Within DFT-PBEsol, triclinic AlPOS₃ (P1, no. 1) is found to have a volume of 20.5 Å³ per atom.

rhombohedral Ta₃N₂ (R3̄c, no. 167) was studied in vdW-DF3-opt2, where its volume equals 12.3 Å³ per atom.

Within r2SCAN+rVV10, rhombohedral MgY₂GeO₆ (R3̄, no. 148) is found to have a volume of 10.8 Å³ per atom.

rhombohedral NaRhO₂ (R3m, no. 160) was studied in DFT-PBEsol, where its volume equals 11.0 Å³ per atom. In the lab, NaRhO2 (R-3m) shows a volume of 10.75 Å³/atom (diffraction).